r2SCAN+SOC run on niobium monocarbide (NbC) (space group P6₃/mmc, no. 194), neutral C vacancy defect (VC) (site 1 of 2), 48 atoms/cell finished: density of electronic states g(E) within roughly 0.4 eV on either side of the Fermi level = 0.387 states/eV per atom
DFT-HSE06 run on Mg₂Ni₃In₃ (space group P6₃/mcm, no. 193), neutral H interstitial (Hᵢ), 32 atoms/cell finished: density of electronic states g(E) within roughly 0.4 eV on either side of the Fermi level = 0.240 states/eV per atom
HSE12 run on CaAl₃Ge (space group P1, no. 1), Sr-on-Ca substitution (SrCa), substituted fraction x = 1/5 finished: density of electronic states g(E) within roughly 0.4 eV on either side of the Fermi level = 0.346 states/eV per atom
HISS run on Mo₃Al₂C (space group P4₁32, no. 213), Mn-on-Mo substitution (MnMo), substituted fraction x = 1/12 (remark: doubtful: the cell isn't fully relaxed) finished: density of electronic states g(E) within roughly 0.4 eV on either side of the Fermi level = 0.347 states/eV per atom, spin polarization near the Fermi level = 4.42 %, net spin magnetic moment per cell = 4.404 μB, maximum site-projected spin moment = 3.808 μB
vdW-DF2 run on MgZr₃N (space group Pm3̄m, no. 221), Hf-on-Zr substitution (HfZr), substituted fraction x = 1/24 finished: density of electronic states g(E) within roughly 0.4 eV on either side of the Fermi level = 0.580 states/eV per atom
OFR2 run on Ti₂TaSi₆ (space group C222, no. 21) finished: density of electronic states g(E) within roughly 0.4 eV on either side of the Fermi level = 0.308 states/eV per atom
DFT-HSE06 run on LaCoAs₂ (space group I4/mmm, no. 139), neutral Co vacancy defect (VCo), 32 atoms/cell (remark: doubtful: the run may have ended in a false, metastable or unconverged electronic or spin state) finished: density of electronic states g(E) within roughly 0.4 eV on either side of the Fermi level = 0.281 states/eV per atom, spin polarization near the Fermi level = 16.21 %, net spin magnetic moment per cell = 12.62 μB, maximum site-projected spin moment = 1.806 μB
DFT (LDA) run on La3BiO (space group R-3m), N substituting for O, 1 in 9 finished: density of electronic states g(E) within roughly 0.4 eV on either side of the Fermi level = 0.975 states/eV per atom
optB88-vdW run on W2MoVS8 (space group Imm2) (remark: doubtful) finished: density of electronic states g(E) within roughly 0.4 eV on either side of the Fermi level = 0.277 states/eV per atom
DFT-HSE06 run on Nb₄NiAs (space group P4/mcc, no. 124) finished: density of electronic states g(E) within roughly 0.4 eV on either side of the Fermi level = 0.588 states/eV per atom
DFT (LDA) run on Mg₃Ir₂CuIn₃ (space group P6̄2m, no. 189), Ca-on-Mg substitution (CaMg), substituted fraction x = 1/9 finished: density of electronic states g(E) within roughly 0.4 eV on either side of the Fermi level = 0.418 states/eV per atom
vdW-DF-cx run on Ba2ZnAl7 (space group P-4m2) finished: density of electronic states g(E) within roughly 0.4 eV on either side of the Fermi level = 0.305 states/eV per atom
DFT-r2SCAN run on A15 Nb₃Au finished: density of electronic states g(E) within roughly 0.4 eV on either side of the Fermi level = 1.153 states/eV per atom
DFT-HSE06 run on MgNbGa2 (space group P4/mmm) finished: density of electronic states g(E) within roughly 0.4 eV on either side of the Fermi level = 0.385 states/eV per atom
r2SCAN+D3(BJ) run on Mg₅Zn₄ (space group I4/mmm, no. 139) finished: density of electronic states g(E) within roughly 0.4 eV on either side of the Fermi level = 0.308 states/eV per atom
DFT (LDA) run on MgPt₄Pd₄ (space group I4/mmm, no. 139) finished: density of electronic states g(E) within roughly 0.4 eV on either side of the Fermi level = 1.047 states/eV per atom
r2SCAN+D3(BJ)-ATM+SOC run on Nb₃Mo₃CN₅ (space group P3m1, no. 156) finished: density of electronic states g(E) within roughly 0.4 eV on either side of the Fermi level = 0.438 states/eV per atom
DFT-HSE06 run on Y₂AuZn (space group P4/mmm, no. 123) finished: density of electronic states g(E) within roughly 0.4 eV on either side of the Fermi level = 0.504 states/eV per atom
HSE12s run on ErRu₂Sn (space group I4/mmm, no. 139) finished: density of electronic states g(E) within roughly 0.4 eV on either side of the Fermi level = 0.643 states/eV per atom, spin polarization near the Fermi level = -5.59 %, maximum site-projected spin moment = 3.049 μB
DFT-HSE06 run on Ti₄MoBi (space group C2/m, no. 12) finished: density of electronic states g(E) within roughly 0.4 eV on either side of the Fermi level = 0.478 states/eV per atom
BEEF-vdW run on Hf₂Fe₂Ir₄Co₃NiGa₄ (space group Fmm2, no. 42) finished: density of electronic states g(E) within roughly 0.4 eV on either side of the Fermi level = 0.501 states/eV per atom, spin polarization near the Fermi level = -39.03 %, maximum site-projected spin moment = 2.663 μB
r2SCAN+SOC run on Y₄Zn₃In (space group R3̄m, no. 166), neutral He interstitial (Heᵢ), 32 atoms/cell finished: density of electronic states g(E) within roughly 0.4 eV on either side of the Fermi level = 0.643 states/eV per atom
DFT-PBEsol run on Ca₂Pt₂Ge (space group Fdd2, no. 43), neutral Pt vacancy defect (VPt), 30 atoms/cell finished: density of electronic states g(E) within roughly 0.4 eV on either side of the Fermi level = 0.411 states/eV per atom
DFT-PBEsol run on Zr₂PtNiGe₄ (space group Pm, no. 6) finished: density of electronic states g(E) within roughly 0.4 eV on either side of the Fermi level = 0.462 states/eV per atom
r2SCAN+SOC run on Sc₃ZrPd₁₂ (space group P4/mmm, no. 123), neutral Sc vacancy defect (VSc) (site 2 of 2), 32 atoms/cell finished: density of electronic states g(E) within roughly 0.4 eV on either side of the Fermi level = 0.665 states/eV per atom
optPBE-vdW run on YPd4Au3 (space group Pmma), Cd substituting for Pd (site 1 of 2), 1 in 16 finished: density of electronic states g(E) within roughly 0.4 eV on either side of the Fermi level = 0.335 states/eV per atom
SCAN run on Heusler NbRu₂Al, Au-on-Nb substitution (AuNb), substituted fraction x = 1/8 finished: density of electronic states g(E) within roughly 0.4 eV on either side of the Fermi level = 0.250 states/eV per atom
optPBE-vdW run on Ca2FeIr4Ge3 (space group P-4m2), neutral Ge interstitial, 30-atom cell (remark: not the ground state) finished: density of electronic states g(E) within roughly 0.4 eV on either side of the Fermi level = 0.517 states/eV per atom, spin polarization near the Fermi level = -15.93 %, net spin magnetic moment per cell = 6.874 μB, maximum site-projected spin moment = 2.635 μB
DFT (LDA) run on Ir₄Pd₅ (space group I4/mmm, no. 139) finished: density of electronic states g(E) within roughly 0.4 eV on either side of the Fermi level = 1.426 states/eV per atom
DFT-r2SCAN run on WAlC2 (space group P3m1), N substituting for C (next to 1 Al and 3 W), 1 in 18 finished: density of electronic states g(E) within roughly 0.4 eV on either side of the Fermi level = 0.345 states/eV per atom
r2SCAN-L run on MgY₄Ga₃ (space group P4/mmm, no. 123) finished: density of electronic states g(E) within roughly 0.4 eV on either side of the Fermi level = 0.553 states/eV per atom
DFT-PBEsol run on FeVO4 (space group Pnc2) (remark: not the ground state; doubtful: the moment doesn't fit the electron count, so bands are partly filled on this k-mesh) finished: density of electronic states g(E) within roughly 0.4 eV on either side of the Fermi level = 0.423 states/eV per atom, spin polarization near the Fermi level = -49.29 %, maximum site-projected spin moment = 3.714 μB [experiment: FeVO4 (P-1): ordered moment 4.51 μB (for Fe, the largest of three sites, along the ellipse's major axis, at 2 K, by neutron diffraction)]